DFT results

With GGA-PBEsol, we obtain for PtCd₄ (No. 125) an atomic volume of 20.9 Å³ per atom.
Calculations on Al₂AsSb (No. 160) with PBEsol+D3(BJ) yield an atomic volume of 25.7 Å³ per atom.
Calculations on Hf₂ZrTiO₈ (No. 111) (-0.75% biaxial strain in the (001) plane) with GGA-PBEsol yield an atomic volume of 10.6 Å³ per atom.
With GGA-PBEsol, we obtain for InScN₂ (No. 156) an atomic volume of 14.5 Å³ per atom.
Measurements on MnSe (P63mc) find a volume of 24.70 Å³/atom (diffraction). With LAK, we obtain for manganese monoselenide (MnSe) (No. 194) an atomic volume of 20.7 Å³ per atom.
Calculations on HfV₂H₄ (No. 88) (-1.5% biaxial strain in the (001) plane) with r²SCAN yield an atomic volume of 8.0 Å³ per atom.
When MnTe (Fm-3m) is measured, the volume is 26.73 Å³/atom (diffraction). Calculations on manganese monotelluride (MnTe) (No. 194) with AM05 yield an atomic volume of 21.4 Å³ per atom.
Experiment gives unstrained CaSi2 (P-3m1) a volume of 22.25 Å³/atom (diffraction). With GGA-PBEsol, we obtain for EuGe2-type calcium disilicide (-0.75% biaxial strain in the (11-20) plane) an atomic volume of 20.7 Å³ per atom.
Measurements on CdIn2O4 (Fd-3m) find a volume of 13.75 Å³/atom (diffraction). Calculations on spinel CdIn2O4 (Fd-3m) with WC yield an atomic volume of 14.2 Å³ per atom.
Calculations on Ge₄SSe₃ (No. 4) (+1.2% uniaxial strain along [010]) with rev-vdW-DF2 yield an atomic volume of 22.9 Å³ per atom.
Calculations on cesium strontium chloride (CsSrCl₃) (No. 8) with GGA-PBEsol yield an atomic volume of 35.6 Å³ per atom.
With PET-OMAD-S (machine-learned potential), we obtain for Zn5S3Se2 (R3m) (at 1 GPa) an atomic volume of 20.2 Å³ per atom.
With MACE-MPA-0 (machine-learned potential), we obtain for antiperovskite Fe₃NiN an atomic volume of 10.5 Å³ per atom.
With GGA-PBEsol, we obtain for K₂Na₂OI₂ (No. 139) (at 2 GPa) an atomic volume of 27.7 Å³ per atom.
In experiments on CuInO2 (R-3m), the volume is 13.60 Å³/atom (diffraction). With GGA-PBEsol, we obtain for 2H-CuInO2 (P63/mmc) an atomic volume of 13.8 Å³ per atom.
With GGA-PBEsol, we obtain for Nb₄TaN₅ (No. 187) (-2% uniaxial strain along [0001]) an atomic volume of 10.5 Å³ per atom.